First-principles data

When trigonal KTlS in P3m1, No. 156 (in the RbTlS lattice) is calculated with DFT-HSE06, the calculated energy gap is 2.11 eV.

When monoclinic BaInGe in C2/m, No. 12 is calculated with DFT-PBEsol (remark: doubtful), the electron-phonon resistivity at 300 K is 43.8 micro-ohm cm.

When hexagonal Ti2CSb in P63/mmc, No. 194 is calculated with DFT-PBEsol, the ΔHf is -0.79 eV per atom.

We ran DFT-PBEsol on tetragonal AlLaZnIn2 in I-4m2, No. 119 (in the MgLaZnIn2 lattice) and found that its D(E) averaged from about 0.2 eV below to about 0.2 eV above EF is 0.477 states/eV per atom, its free-carrier plasma energy averaged over all directions is 3.762 eV, its ħω_p,ab is 3.675 eV, its c-axis unscreened plasma energy is 3.929 eV, its direction-averaged resistivity scaling figure of merit (ρ0λ) is 19.70 10⁻¹⁶ Ω m² and its in-plane ρλ product is 21.51 10⁻¹⁶ Ω m².

We ran DFT-HSE06 on In3B2As5 in Imm2 and found that its calculated minimum direct energy gap is 0.570 eV and its mh* (harmonic average over directions) is 0.101 mₑ.

We ran DFT-r2SCAN on orthorhombic YLu3Zr2P6 in Amm2, No. 38 (-0.75% (010) biaxial strain) and found that its minimum optical phonon frequency ω_min at the Γ point (imaginary modes negative) is 82.54 cm^-1.

We ran DFT-r2SCAN on rhombohedral KCu4P3 in R-3m, No. 166 and found that its volumetric mass density is 4.639 g/cm3, its average nearest-neighbor distance is 2.395 Å, its unit-cell parameter a is 3.837 Å, its length of lattice vector c is 32.53 Å and its average distance from the Cu site to its first coordination shell is 2.313 Å.

When cubic HfAuPtZn in F-43m, No. 216 is calculated with DFT (LDA), the ΔHf is -0.66 eV per atom.

We ran DFT-HSE06 on tetragonal Cs2CdCl2Br2 in I4/mmm, No. 139 and found that its calculated minimum direct energy gap is 4.261 eV, its mh* (harmonic average over directions) is 2.823 mₑ, its isotropic shear modulus μ (Hill approximation) is 6.85 GPa, its Hill Young's modulus EH is 17.92 GPa, its C11 is 30.46 GPa and its C12 is 9.04 GPa.

When orthorhombic TaW in Pmm2, No. 25 is calculated with DFT (LDA) (remark: doubtful: the average over energy may be far from the value at the Fermi level itself, and can even change the other way), the D(E) averaged from about 0.2 eV below to about 0.2 eV above EF is 0.880 states/eV per atom.

We ran HISS on WAlS4 in Cmmm and found that its calculated energy gap is 0.00 eV.

We ran DFT-r2SCAN on monoclinic LiO8 in Cm, No. 8 and found that its minimum optical phonon frequency ω_min at the Γ point (imaginary modes negative) is -59.30 cm^-1.

When monoclinic B8P5Sb3 in Pm, No. 6 is calculated with DFT-r2SCAN, the volumetric mass density is 4.534 g/cm3, the average nearest-neighbor distance is 2.009 Å, the unit-cell parameter a is 5.593 Å, the b-axis length is 3.374 Å, the length of lattice vector c is 11.77 Å and the β angle of the conventional unit cell is 90.01 degrees.

When cubic Sr2FeTaO6 in Fm-3m, No. 225 is calculated with PBEsol+SOC (remark: not the ground state), the magnetic moment per atom is 0.48 μB per atom.

We ran PET-OMAD-S (machine-learned potential) on WAg3 in Pmmm and found that its minimum optical phonon frequency ω_min at the Γ point (imaginary modes negative) is 56.94 cm^-1.

We ran DFT-r2SCAN on triclinic ZnAl2SeTe3 in P1, No. 1 and found that its CBM effective mass is 0.23 mₑ.

When Ti3Mo2 in I4/mmm is calculated with DFT-r2SCAN, the ΔHf is -0.03 eV per atom.

When HCl phase III (at 1 GPa) is calculated with PET-OMAD-S+D3(BJ) (machine-learned potential) (remark: without LO-TO splitting), the highest-frequency Γ mode without LO–TO splitting is 2243 cm^-1. Experimentally, HCl (Cmc21) at ambient pressure has a highest zone-centre phonon of 2748 cm⁻¹ (77 K, vibrational spectroscopy).

When La2Y2Ge2O in I4/mmm is calculated with DFT-PBEsol, the average volume per atom is 23.6 Å³ per atom.

When Mn4AlC in I422 is calculated with RPA@r²SCAN, the ΔHf is 0.30 eV per atom.

We ran MACE-MPA-0 (machine-learned potential) on orthorhombic SrCaSn2O6 in Imm2, No. 44 and found that its minimum optical phonon frequency ω_min at the Γ point (imaginary modes negative) is -29.44 cm^-1.

We ran DFT-PBEsol on tetragonal V2Ir3Ga in P4/mmm, No. 123 and found that its incompressibility is 278 GPa.

We ran DFT-r2SCAN on KCsAl2Si2 in P4mm and found that its average volume per atom is 28.3 Å³ per atom.

When Ca2SnGeSe4 in P2/m is calculated with AK13, the calculated minimum direct energy gap is 1.829 eV.